First-principles data

Formula; Space group; System; experiment; Theory; Remark; Result
In6GaSb2As5; R3m; -; -; DFT-PBEsol; -; volume 29.1 Å³ per atom
Ti3TaIn2; P4/mmm; -; -; LDA (VWN); -; density of states within about 0.2 eV of the Fermi level 0.750 states/eV per atom
Hg2Zn3SSe4; R3m; +3.6% biaxial strain in the (11-20) plane, other dimensions held; -; Stillinger-Weber (force field); without LO-TO splitting; highest zone-center phonon frequency 383 cm⁻¹
boron monoselenide; R-3m; -; -; HSE06+D3(BJ); -; computed band gap 2.65 eV
RhAl3S6; R-3; -; -; DFT-r2SCAN; -; computed band gap 1.27 eV
rubidium silicide; P3m1; -; RbSi (P-43n): volume = 34.66 Å³/atom (293 K, diffraction); rev-vdW-DF2; -; volume 36.1 Å³ per atom
MgTi2Rh3; P4/mmm; -; -; optB88-vdW; -; density of states within about 0.2 eV of the Fermi level 0.785 states/eV per atom
Mg2In2O5; R3m; under uniaxial strain of -1.5% in the [0001] direction; -; DD-r2SCANH; -; computed smallest direct gap 4.345 eV
AgCuSb; F-43m; -; -; DFT-HSE06; -; "density of states within about 0.2 eV of the Fermi level 0.294 states/eV per atom; mean Fermi velocity 11.62 10⁵ m/s"
CsCl-type rhodium aluminide; -; -; -; SCAN; -; volume 13.1 Å³ per atom
ScB4N5; I-4m2; -; -; SevenNet-l3i5 (machine-learned potential); -; lowest optical phonon at the zone centre (negative if imaginary) 16.86 cm⁻¹
CaAg3Ge; P4mm; keeping the CaPd3Ge lattice; -; DFT-PBEsol; -; "density of states within about 0.2 eV of the Fermi level 0.447 states/eV per atom; Drude plasma energy (mean over directions) 5.548 eV; Drude plasma energy (in the basal plane) 5.618 eV; Drude plasma energy (along c) 5.406 eV; resistivity times mean free path, ρλ (mean over directions) 12.01 10⁻¹⁶ Ω m²; resistivity times mean free path, ρλ (in the basal plane) 11.55 10⁻¹⁶ Ω m²"
LuIrF6; R-3; -; -; DFT-r2SCAN; -; "shear modulus (Hill average) 18.09 GPa; Young's modulus (Hill average) 40.93 GPa; elastic constant C11 34.63 GPa; elastic constant C12 -3.93 GPa; elastic constant C13 20.95 GPa"
AgIn3As2Te2; P-4m2; -; -; DFT-r2SCAN; -; volume 31.2 Å³ per atom
CsKYInCl6; R3; -; -; DFT-r2SCAN; -; formation energy -2.18 eV per atom
EuTi2Ir2; I4/mmm; -; -; DFT-HSE06; -; computed band gap 0.00 eV
SrLaPdIn; F-43m; -; -; DFT-HSE06; -; "density of states within about 0.2 eV of the Fermi level 0.618 states/eV per atom; mean Fermi velocity 4.608 10⁵ m/s"
K2NaPO4; I-4; on the lattice of K2NaSbO4; -; RS-DDH; -; computed band gap 7.21 eV
CaLaPt; Cmcm; -; -; SevenNet-l3i5 (machine-learned potential); -; "shear modulus (Hill average) 11.69 GPa; Young's modulus (Hill average) 31.88 GPa; Poisson's ratio (Hill average) 0.364; longitudinal speed of sound in a polycrystal 2.863 km/s; transverse speed of sound in a polycrystal 1.324 km/s; elastic Debye temperature 141.2 K"
cesium bromide; P63/mmc; wurtzite starting geometry; CsBr (Pm-3m): band gap = 7.3 eV; DFT-PBEsol; -; computed smallest direct gap 4.163 eV
VWRhPt; Pmmm; [100]–[001] shear strain: +3%; -; DFT-r2SCAN; -; "mean distance to the nearest neighbour 2.685 Å; shortest distance from Pt to its first shell of neighbours 2.685 Å; longest distance from Pt to its first shell of neighbours 2.767 Å"
ordered In0.375Ga0.625P; P3m1; -; -; PET-OMat-S (machine-learned potential); -; bulk modulus 67 GPa
Pt3AuAl8; Pm-3m; -; -; MACE-MPA-0 (machine-learned potential); without LO-TO splitting; highest zone-center phonon frequency 303 cm⁻¹
ordered Cd0.2Hg0.4Zn0.4Se; R3m; -; -; DFT-r2SCAN; -; formation energy -0.56 eV per atom
ordered Ga0.4Al0.6P0.4Sb0.6; R3m; -; -; PBEsol0; -; computed band gap 1.65 eV
NiZnF4; I-4; -; -; DFT-HSE06; -; net magnetic moment 0.33 μB per atom
Sr2BaIn; P4mm; keeping the Sr2BaAl lattice; -; SevenNet-0 (machine-learned potential); without LO-TO splitting; highest zone-center phonon frequency 89 cm⁻¹
Ga7P2As4Sb; R3m; -; -; DFT-HSE06; -; volume 23.0 Å³ per atom
ordered Cd0.5Mg0.5S0.5Se0.5; Cm; -; -; DFT-PBEsol; -; "shear modulus (Hill average) 15.69 GPa; Young's modulus (Hill average) 42.89 GPa; Poisson's ratio (Hill average) 0.366; longitudinal speed of sound in a polycrystal 4.279 km/s; transverse speed of sound in a polycrystal 1.964 km/s"
cubic BaSnO3; Pm-3m; -; -; DFT-PBEsol; -; highest zone-centre vibration of the computed cell 743.0 cm⁻¹
K2SnBr4; C2/m; -; -; optPBE-vdW; doubtful: it relaxed to a cell whose proportions differ from the given one's by over 8%; volume 35.2 Å³ per atom
V3Rh2Pt; P4/mmm; -; -; DFT-HSE06; -; lowest optical phonon at the zone centre (negative if imaginary) 75.51 cm⁻¹